Simulation summary

crystal & symmetry & theory & result & measured \\
\hline
TiNbN2 & I41/amd & MACE-MPA-0 (machine-learned potential) & energy difference ΔE with respect to the Pmm2 phase -109.0 meV/atom & - \\
γ-copper(I) bromide & F$\bar{4}$3m & PBEsol & mean atomic volume 22 Å³/atom & volume = 23.09 Å³/atom (diffraction) \\